Crystal & Symmetry & Method & Volume [Å^3/atom] & experimental value \\
\hline
calcium imide & Pnma & DFT (r2SCAN) & 11 & - \\
orthorhombic YVO₃ & - & r2SCAN+rVV10 & 11 & volume = 11.14 Å³/atom (diffraction) \\
Zr₂NCl₂ & P-3m1 & r2SCAN+rVV10 & 18 & - \\
LiF & P63/mmc & hybrid DFT (HSE06) & 9 & LiF (Fm-3m): volume = 8.17 Å³/atom (diffraction) \\